La₃SnO [Pm-3m], (001) biaxial strain, ε = +1.6%
functional: r2SCAN
calculated energy band gap: 0.00 eV

InGaS₂ [P2₁/m], (010) in-plane biaxial strain of +2.4%, no out-of-plane cell relaxation
functional: r2SCANh
calculated energy band gap: 1.74 eV

W2B [I4/mcm]
functional: optB88-vdW
calculated energy band gap: 0.00 eV
experiment: band gap 0 eV (a metal, no gap)

BeCd₃S₂Se₂ [R3m]
functional: r2SCAN+rVV10
calculated energy band gap: 0.20 eV

CaTl₂I₄ [C2/m], uniaxial strain ∥ [010]: -3.6%
functional: PBEsol
calculated energy band gap: 2.33 eV

Mg₂La₂Pd [I4/mmm]
functional: PBEsol
calculated energy band gap: 0.00 eV

Cs₄Sn₃PbSb₄ [P3m1]
functional: PBEsol
calculated energy band gap: 0.38 eV

Cs2ThAu2Se4 [C2/m]
functional: r2SCAN
calculated energy band gap: 1.69 eV

Ti₄GaGe [P-6m2], cell parameters taken from Ti₄GaSn
functional: HSE06
calculated energy band gap: 0.00 eV

Li₂MgGeTe₄ [I-4], (001) biaxial strain, ε = -1%
functional: GLLB-SC
calculated energy band gap: 2.12 eV

Ca₃AsClBr₂ [P4/mmm]
functional: DSH
calculated energy band gap: 3.41 eV

InGaS₃ [Cmc2₁], uniaxial strain ∥ [100]: -1%
functional: PBE0-1/3
calculated energy band gap: 4.10 eV
experiment: unstrained InGaS3 (P61): band gap 2.73 eV (imaging spectroscopic ellipsometry)

Ti₂RhPtSi₂ [P-6m2]
functional: PBEsol
calculated energy band gap: 0.00 eV

SiGe₂P₄ [Fd-3m]
functional: HSE06
calculated energy band gap: 0.00 eV

SrCa₂Te₃ [P-3m1]
functional: HSE06
calculated energy band gap: 2.37 eV

TiZrCrMo₃ [R3m]
functional: HSE06
calculated energy band gap: 0.00 eV

CrPt₄ [I4/m]
functional: HSE06
remark: not the ground state
calculated energy band gap: 0.00 eV

SrPbSe₂ [R-3m], cell parameters taken from BaPbSe₂
functional: LDA
calculated energy band gap: 1.30 eV

Ag₂TeS [Cmc2₁]
functional: PBEsol
calculated energy band gap: 0.00 eV

MgHgTe₂ [I-42d], under 3 GPa pressure
functional: r2SCAN
calculated energy band gap: 1.48 eV

CdZn₃O₄ [P-4m2], uniaxial strain ∥ [001]: +1%
functional: HSE06
calculated energy band gap: 1.81 eV
experiment: CdZn3O4 (alloy, P63mc): band gap 2.46 eV (film, near-band-edge luminescence)

Al4Sb3P [P-43m]
functional: HSE06
calculated energy band gap: 1.46 eV

Ta2PtAl3 [R-3m]
functional: r2SCAN+SOC
calculated energy band gap: 0.00 eV

beta1-Ni₃Si, +2% axial strain along [110] at fixed cross-section
functional: HSE06
calculated energy band gap: 0.00 eV
experiment: unstrained Ni3Si (Pm-3m): band gap 0 eV (metallic, no gap)

SrCaCd₂ [Fm-3m]
functional: r2SCAN
calculated energy band gap: 0.00 eV

MgMoN₂ [P6₃/mmc]
functional: GLLB-SC
calculated energy band gap: 1.17 eV

AuAlTe2 [R-3m]
functional: MS-PBEl
calculated energy band gap: 0.58 eV

W₂CuAl₅ [P4/mmm]
functional: mBEEF
calculated energy band gap: 0.00 eV

BiN₂F₅ [Immm]
functional: HSEsol
calculated energy band gap: 4.36 eV

GaS [R-3m], -0.5% uniaxial strain along [0001]
functional: evGW@r2SCAN
calculated energy band gap: 2.84 eV
experiment: GaS (3-layer polytype, R-3m): band gap 2.55 eV (film, room-temperature photoluminescence)

HfRhPdSn [F-43m], cell parameters taken from HfRhNiSn
functional: HISS
calculated energy band gap: 0.00 eV

Ti2N [R-3m], on the lattice of Hf2N
functional: r2SCAN
calculated energy band gap: 0.00 eV